Simulation summary

Q: What does r2SCAN+rVV10 give for tetragonal ferric arsenate (I4_1md)?
A: The max. atomic moment is 3.81 Bohr magnetons, the spontaneous magnetization is 0.00 T and the FM stabilisation energy against the most favourable competing order is -144 meV per magnetic atom.
Experimentally, FeAsO4 (P21/c) has an ordered moment of 4.01 μB (for Fe, 4.2 K, time-of-flight neutron powder diffraction).

Q: What does DFT (r2SCAN) give for orthorhombic SnAg2BaS4 (I222)?
A: The electronic dielectric permittivity εel (r2SCAN meta-GGA) is 5.84.

Task: estimate the AFQMC on the volume (with the RPA's size correction and r2SCAN+rVV10's curve) result for KLiTe (P4/nmm).
Answer: V0 (AFQMC) 29.42 Å³/atom and B_AFQMC 23 GPa
When it is measured, the volume is 30.12 Å³/atom (diffraction).

Q: What does DFT (r2SCAN) give for cubic Sn24K5Cs19 (F-43m)?
A: The E_form is -0.27 eV/atom.